Simulation summary

## Sn2Ge3SeTe4(11-20) slab in R3m, #160, film 4.3 angstroms in thickness
HSE06 results
computed minimum vertical band gap: 1.399 eV

## YInSe3 in P3m1, #156, neutral missing In atom, vs. pure elements, 35 atoms/cell
SevenNet-0 (machine-learned potential) results
remark: doubtful: it includes the strain energy of another functional's geometry
E_form: 2.49 eV

## Ta3B4 in Immm, #71
PBEsol results
near-Fermi-level density of states (DOS, window half-width ≈ 0.4 eV): 0.267 states/eV per atom

## Rb2Ag2HfTe4 in C222, #21
r2SCAN results
formation energy per atom: -0.90 eV/atom

## RbLaSe2 in R-3m, #166
PBEsol results
volume: 33.0 A^3/atom
experiment: volume 33.60 Å³/atom (153 K, diffraction)

## Mg3Hg2Se5(1 0 0) slab in I-4m2, #119, film 4.3 angstroms in thickness
PET-OMAD-S (machine-learned potential) results
surface energy per unit area: 0.30 J m⁻²

## La2NiAu2(0 0 1) slab in C2/m, #12, film 10.5 angstroms in thickness
r2SCAN+rVV10 results
near-Fermi-level density of states (DOS, window half-width ≈ 0.2 eV): 0.829 states/eV per atom

## Ir7Rh2(11-20) slab in P-31m, #162, film 7.0 angstroms in thickness
PET-MAD-S 1.6 (machine-learned potential) results
surface energy per unit area: 2.79 J m⁻²

## Ag8Sn3 in C2/m, (100) surface, 9.1 Å film
r2SCAN+SOC results
electron work function: 4.26 eV

## Sb6S2Se2Te5 in P-1, #2
rVV10 results
remark: doubtful
near-Fermi-level density of states (DOS, window half-width ≈ 0.4 eV): 0.128 states/eV per atom

## rocksalt thorium mononitride(0 0 1) slab in Fm-3m, #225, film 15.4 angstroms in thickness
PBEsol results
near-Fermi-level density of states (DOS, window half-width ≈ 0.2 eV): 0.459 states/eV per atom

## La3AgO6 in P2/m, #10
OFR2 results
remark: doubtful: it includes the strain energy of another functional's geometry
formation energy per atom: -2.79 eV/atom

## CaYAuGe in F-43m, #216
LDA results
remark: doubtful: it includes the strain energy of another functional's geometry
formation energy per atom: -0.82 eV/atom

## CaAg2Zn2 in I4/mmm, (100) surface, 6.2 Å film
r2SCAN results
near-Fermi-level density of states (DOS, window half-width ≈ 0.2 eV): 0.410 states/eV per atom

## Ba2RhNi2(11-20) slab in R-3m, #166, film 6.3 angstroms in thickness
r2SCAN results
surface energy per unit area: 0.83 J m⁻²

## PtPd8As2 in C2/m, (110) surface, 3.8 Å film
HSE06 results
computed band gap: 0.00 eV

## orthorhombic perovskite yttrium indium oxide(1 0 0) slab, film 11.6 angstroms in thickness
r2SCAN results
ionization potential: 6.08 eV

## BaLaNO in Pmc2_1, #26, neutral missing Ba atom, vs. pure elements, 32 atoms/cell
PBEsol results
E_form: 4.76 eV

## Ti2TlC in P63/mmc, Si substituting for C, 1 in 8
rSCAN results
near-Fermi-level density of states (DOS, window half-width ≈ 0.4 eV): 0.403 states/eV per atom

## MnFe4(0 0 1) slab in I4/mmm, #139, film 14.0 angstroms in thickness
PBEsol results
computed band gap: 0.00 eV

## NiAuSnBi in P3m1, #156
optPBE-vdW results
computed band gap: 0.00 eV

## Cu2InAlO4 in Pmma, #51, neutral Cu-on-In antisite, supercell size: 32 atoms
DD-PBE0 results
remark: doubtful
computed max. energy gap near E_F: 1.510 eV
total spin moment per cell: 0.500 Bohr magnetons
maximum atom-resolved spin moment: 0.712 Bohr magnetons

## Rb4KF5(1 0 0) slab in I4/m, #87, film 8.8 angstroms in thickness
SCAN+rVV10 results
remark: doubtful: it includes the strain energy of another functional's geometry
surface energy per unit area: 0.35 J m⁻²

## Ca6Mg5Al in C2/m, #12, Sn atom occupying a Mg lattice site (site 1 of 3), sublattice concentration 1/10
LDA results
near-Fermi-level density of states (DOS, window half-width ≈ 0.4 eV): 0.696 states/eV per atom